Calculated properties

With r2SCAN meta-GGA, we obtain for TaIrCo₄ (F4̄3m) (remark: doubtful; without LO-TO splitting) a highest zone-center phonon frequency of 352 cm-1.
Calculations on Cr₂NiSn₃ (Cmmm) with DFT (PBEsol) yield a volume of 18.5 Å³/atom.
Calculations on TaIr3Ga2 (P4/mmm) (at 5 GPa) with PET-MAD-S 1.6 (machine-learned potential) yield a shear modulus (Hill average) of 110.0 GPa, a Young's modulus (Hill average) of 286.9 GPa, an elastic constant C11 of 420.0 GPa, an elastic constant C12 of 143.5 GPa, an elastic constant C13 of 181.7 GPa and an elastic constant C33 of 347.9 GPa.
With HISS, we obtain for HfZr₂SnTe₈ (P2/m) a calculated band gap of 0.00 eV.
Calculations on Nb₄Ga₃ (P6/mmm) (uniaxial strain ∥ [11̄00]: -0.5%) with SG4 yield a volume of 16.1 Å³/atom.
Calculations on As₂Se₃ (C2/m) (uniaxial strain ∥ [010]: +1%) with HSE06+D3 yield a volume of 24.2 Å³/atom. Experimentally, unstrained As2Se3 (C2/m) has a volume of 23.13 Å³/atom (diffraction).
With rev-vdW-DF2, we obtain for HfSnPtTe6 (P3m1) (at 1.5 GPa) a volume of 28.1 Å³/atom.
With r2SCAN meta-GGA, we obtain for double perovskite Ca₃WO₆ (+2.4% strain along [100], no Poisson relaxation) a mean distance to the nearest neighbour of 2.059 Å, a shortest distance from W to its first shell of neighbours of 1.931 Å and a longest distance from W to its first shell of neighbours of 1.948 Å.